Calculated properties

According to GGA-PBE, the (331) NiZnSb surface [F-43m] (treated as non-magnetic) has a surface energy of 0.87 J m-2. At the r²SCAN level, SrAl2GeO6 [P-1] shows a volume per atom of 11.5 A^3/atom. At the GGA-PBE level, the (110) B2 LaAg surface shows a work function Φ of 2.85 eV. According to r²SCAN, ThCu2Si2 [I4/mmm] has a volume per atom of 16.5 A^3/atom. At the GGA-PBE level, the H2N–Si–O–Si(NH)–F dimer under −1.7% strain shows a destabilization energy from strain and crowding of 0.76 eV per dimer and an ionization energy EI of 4.58 eV. According to r²SCAN, Ti2WC3 [C2/m] has a calculated density of 8.62 g/cm³, a cohesive energy (E_coh) of 7.40 eV per atom and an electronic density of states at the Fermi level N(EF) of 0.30 per eV per atom. At the r²SCAN level, cubic BaF2 [Fm-3m] shows a bulk modulus of 61 GPa. Experiment gives it a bulk modulus of 56.82 GPa (298 K, isothermal). According to r²SCAN, Eu2SeF2 [I4/mmm] has a calculated density of 7.00 g/cm³, a decomposition energy ΔEd (compound minus competing phases) of 45 meV per atom and a cohesive energy (E_coh) of 5.07 eV per atom. According to r²SCAN, hcp Cd [P63/mmc] has a formation energy of 0.00 eV per atom. As measured, Cd (α) has a formation enthalpy of -0.14 kcal/mol (298 K, relative to γ-Cd). At the r2SCAN+rVV10 level, monoclinic Ga2S3 shows a volume per atom of 21.4 A^3/atom. As measured, Ga2S3 (Cc) has a volume of 21.34 Å³/atom (294 K, diffraction). At the r²SCAN level, interstitial H in Zr2WB6 [P6/mmm] shows a binding energy (BE) of one additional H atom of -1.98 eV, a volume occupied by a single inserted H atom of 2.8 Å^3 and a change in total magnetic moment of the cell on adding one H atom of -0.22 μB. At the GGA-PBEsol level, LaCoSi [P4/nmm] (remark: the magnetic order is undecided) shows a largest atom-resolved magnetic moment of 0.34 μB, a magnetization of 0.06 T, a magnitude of the spin polarization at the Fermi level of 46 % and an E(lowest non-FM order) − E(FM) of 0.0 meV per magnetic atom. At the r2SCAN+rVV10 level, half-Heusler ThRhSb shows a calculated bandgap energy of 0.90 eV. At the DFT code (PBEsol) level, Si: the Si(001) surface with 3 O and 1 H added, structure f90dfb shows a relative energy (starting structure = 0) of 0.32 eV. At the HSE level, BaSrScAlPo5 [Cmc21] shows a calculated bandgap energy of 1.36 eV. According to B3LYP-D3(BJ), MeSi(NMe2)3 at 350 °C has a transition state energy ETS on the oxide surface of 0.36 eV and a reaction energy ΔE on oxide of -0.87 eV. According to GGA-PBEsol, Al2PAs on +0%-strained Ga2PAs (cation first) has a barrier strain magnitude of 0.422 %. According to our DFT code (PBEsol), ML hexagonal BN structure no. 903585 (atoms added: 2 C and 1 Si, atoms removed: 1 B and 1 N) has a relative energy (starting structure = 0) of 1.36 eV. According to VASP (r2SCAN), GaP:Mg ([Mg] = 4×10¹⁴ cm⁻³, ε = +0.43%) has a dopant ionisation energy of 46.3 meV, a root-mean-square radius of 2.44 nm and a carrier freeze-out point of 74.4 K. According to r²SCAN, MnNi3Ga3Si2 [Cm] has a largest atom-resolved magnetic moment of 2.75 μB, a magnetization of 0.00 T, a magnitude of the spin polarization at the Fermi level of 0.0 % and an E(lowest non-FM order) − E(FM) of -62 meV per magnetic atom. According to band alignment (HSE06, as a correction to r2SCAN+rVV10), the (100) β-GaAlO3 surface (against: GaAs) has a ΔEc relative to GaAs (HSE06) of 1.17 eV, a valence-band discontinuity ΔEv seen by holes from GaAs (HSE06 hybrid functional) of 2.58 eV and a lowest carrier injection barrier from GaAs calculated with the HSE06 hybrid functional of 1.17 eV. At the r2SCAN+rVV10 level, BaYSb [I4/mmm] shows a net magnetization of 0.32 μB/atom. At the r2SCAN+rVV10 level, the (101) CaPdH2 surface [P4/mmm] shows a work function Φ of 3.12 eV. According to r²SCAN, Hf2Nb2C3 [P4/mmm] has a calculated density of 10.28 g/cm³, a decomposition energy ΔEd (compound minus competing phases) of 197 meV per atom, a cohesive energy (E_coh) of 7.60 eV per atom and an electronic density of states at the Fermi level N(EF) of 0.70 per eV per atom.